Calculated properties

Q: What does PBEsol give for CoCu2 (I4/mmm, #139)?
A: The total magnetic moment per atom is 0.52 μB/atom.

Task: estimate the PBE result for a neutral Y-on-Cu antisite in Y3ScCu4 (Im-3m) (32-atom cell).
Answer: average displacement of first-nearest-neighbor atoms away from the defect site 0.172 Å and maximum change in position of a host atom 0.179 Å

Q: What does PBE give for ordered In0.4Ga0.6P (Imm2, #44)?
A: The enthalpy of formation is -0.33 eV atom⁻¹.

Q: What does MACE-MPA-0 (machine-learned potential) give for Cu3TaSe2S2 (Cmm2)?
A: The enthalpy of mixing ΔH_mix from the P-43m end members Cu3TaSe4 and Cu3TaS4 is -1.829 meV/atom.

Task: estimate the PBEsol result for the (11-20) surface plane of NiAgAl2 (R-3m, #166) (film 4.2 angstroms in thickness).
Answer: E_surf 1.54 J m-2

Task: estimate the revPBE result for a neutral Sc antisite on the Co site in ScZrCo4 (F-43m, #216) (24-atom host supercell, chemical potentials taken from the elemental phases) (remark: doubtful: it includes the strain energy of another functional's geometry).
Answer: defect formation energy 2.23 eV

Task: estimate the HSE06@PBE result for the (100) surface plane of In2PBr (Pmn21, #31) (film 6.2 angstroms in thickness).
Answer: calculated lowest direct bandgap 0.645 eV

Q: What does r²SCAN give for the (001) surface of HfTiO4 (C2/m) (13.1 Å film)?
A: The calculated lowest direct bandgap is 3.714 eV.

Q: What does optB88-vdW give for Pb substituting for Zr (next to 2 C and 4 N) in Zr4CN3 (Pm-3m) (25% Pb)?
A: The density of states N(E) averaged over approximately EF ± 0.4 eV is 0.317 states/eV per atom.

Q: What does r²SCAN give for the (111) surface of K2PdCl6 (Fm-3m) (23.0 Å film)?
A: The calculated E_gap is 1.43 eV.

Task: estimate the r2SCAN+rVV10 result for TaWSSe3 (P3m1) (remark: doubtful).
Answer: density of states N(E) averaged over approximately EF ± 0.4 eV 0.365 states/eV per atom

Task: estimate the PET-MAD-S 1.6 (machine-learned potential) result for a neutral Ge antisite on the Si site (next to 1 Ge and 3 Si) in ordered Ge0.25Si0.75 (P3m1, #156) (36-atom supercell at -1.5% equibiaxial strain parallel to (0001), Si-rich growth conditions).
Answer: defect formation energy -0.09 eV

Q: What does MACE-MPA-0 (machine-learned potential) give for Ge incorporated on the Si sublattice in HfPdSi (Pnma, #62) (sublattice concentration 1/8)?
A: The substitution energy is 0.39 eV.

Task: estimate the PBEsol result for ordered InGa0.5Al0.5S3 (R3, #146).
Answer: volume per atom 19.6 Å³/atom

Task: estimate the r²SCAN result for lead metaantimonate (PbSb2O6) (P-31m, #162).
Answer: calculated E_gap 2.54 eV
Experiment gives it a band gap of 3.54 eV (powder, UV-vis diffuse reflectance).

Q: What does SevenNet-l3i5+D3(BJ) (machine-learned potential) give for neutral interstitial Li in Ba4Ti2PtO10 (Cmce, #64) (34-atom host supercell, chemical potentials taken from the elemental phases)?
A: The defect formation energy is -0.92 eV.

Q: What does HSE06 give for lithium chloride (LiCl) (Immm, #71) ((110) biaxial strain, ε∥ = +1.5%)?
A: The calculated maximum gap around the Fermi energy is 7.794 eV and the calculated occupied-unoccupied gap is 7.794 eV.
Measurements on unstrained LiCl (Fm-3m) find a band gap of 9.4 eV.

Task: estimate the r²SCAN result for a neutral Si antisite on the Ni site in CoNiSi4 (R-3m, #166) (24-atom host supercell, chemical potentials taken from the elemental phases).
Answer: defect formation energy 3.47 eV

Q: What does SevenNet-l3i5+D3(BJ) (machine-learned potential) give for YSc3AlN5 (Imm2, #44)?
A: The volume per atom is 11.4 Å³/atom.

Task: estimate the r2SCAN+SOC result for Hg incorporated on the Al sublattice (next to 8 Al, 1 Nb, 1 Ti and 2 W) in TiNbW2Al12 (Fmmm, #69) (sublattice concentration 1/24) (remark: doubtful: the average over energy may be far from the value at the Fermi level itself, and can even change the other way).
Answer: density of states N(E) averaged over approximately EF ± 0.4 eV 0.250 states/eV per atom

Q: What does r2SCAN+D4 give for a sheet of In2SeS (P-3m1) (3 layers)?
A: The cleavage energy is 0.21 J m-2.

Task: estimate the PBEsol result for K2HgO2 (I4/mmm, #139).
Answer: unit-cell edge length a 3.892 Å, length of lattice vector c 13.95 Å, calculated density 4.886 g/cc, mean nearest-neighbour (NN) spacing 2.239 Å and smallest interatomic separation 1.980 Å
As measured, K2HgO2 (I4/mmm) has a = 3.92, c = 13.974 Å (diffraction).

Q: What does r²SCAN give for the (0001) surface plane of bismuth oxide (Bi2O3) (R-3c, #167) (film 4.6 angstroms in thickness) (remark: doubtful: it includes the strain energy of another functional's geometry)?
A: The E_surf is 0.57 J m-2.

Task: estimate the PBEsol result for the (010) surface plane of Zn3S2Se (Imm2, #44) (film 5.8 angstroms in thickness).
Answer: calculated lowest direct bandgap 2.062 eV